Simulation summary

According to PET-MAD-S 1.6 (machine-learned potential), RuSi$_{2}$ (Fm$\bar{3}$m, #225) has a mean atomic volume of 15 Å³/atom.
At the MACE-MPA-0 (machine-learned potential) level, cubic Rh$_{2}$CuO$_{4}$ (+1% biaxial strain in the (001) plane) shows a mean atomic volume of 11 Å³/atom. In experiments on unstrained Rh2CuO4 (I41/amd), the volume is 10.76 Å³/atom (295 K, diffraction).
According to DFT-LDA, Ga$_{3}$PAsSb (P3m1, #156) (+1.5% biaxial strain in the (0001) plane) has a mean atomic volume of 24 Å³/atom.
At the TPSS level, Ga2AlNAs2 (I-4m2) shows a mean atomic volume of 19 Å³/atom.
According to MACE-MPA-0 (machine-learned potential), GaReMg$_{4}$ (F$\bar{4}$3m, #216) has a mean atomic volume of 18 Å³/atom.
At the MACE-MPA-0 (machine-learned potential) level, VTaIn$_{2}$O$_{8}$ (Amm2, #38) (-1.2% uniaxial strain along [010]) shows a mean atomic volume of 15 Å³/atom.
According to GGA-PBE, PdCoFe$_{2}$ (P4/mmm, #123) has a mean atomic volume of 13 Å³/atom.
According to PET-MAD-S 1.6 (machine-learned potential), ZrHf$_{2}$CAs (R3m, #160) has a mean atomic volume of 18 Å³/atom.